First-principles data

Measurements on OsP2 (Pnnm) find a volume of 14.45 Å³/atom (120 K, diffraction). Within PBEsol, marcasite-type osmium diphosphide (space group #58) is found to have a volume per atom of 14.6 A^3/atom.

A (10-10) slab of strontium (around 11 angstroms thick, outermost strontium swapped out for magnesium) was studied in PBEsol, where its computed E_gap equals 0.00 eV.

A sheet of WMoO4 (space group Cm) (2 layers) was studied in r2SCAN, where its E_vac − E_CBM equals 5.64 eV.

AuIn2Sn2 (space group #42) was studied in LDA (remark: doubtful), where its density of electronic states g(E) within roughly 0.4 eV on either side of the Fermi level equals 0.470 states/eV per atom.

The neutral C vacancy (next to 3 Al and 3 Zr) in Al4Zr2C5 (space group #166) (cell size N_atoms = 44) was studied in PBEsol, where its density of electronic states g(E) within roughly 0.4 eV on either side of the Fermi level equals 0.163 states/eV per atom.

Within r2SCAN, a neutral C self-interstitial in ZrNbC2 (space group #166) (cell size N_atoms = 28) (remark: doubtful: the result may have an error that comes from the set-up or the analysis) is found to have a max. displacement of host atoms of 1.447 Å.

A neutral Ag-on-Al antisite defect in Cs2AgAlCl6 (space group #225) (40-atom simulation cell, with respect to the elemental phases) was studied in PET-OMat-S (machine-learned potential), where its E_form equals 4.30 eV.

Within PBE, I substituting for Te (next to 4 Cd and 2 Mn) in CdMnTe2 (space group Cmmm) (1 in 16) is found to have a unit-cell edge length a of 8.476 Å, a unit-cell parameter b of 12.01 Å, a length of lattice vector c of 4.232 Å, a mean distance between the dopant and its 6 nearest neighbours of 3.140 Å and a relative change in volume per atom of 1.103 %.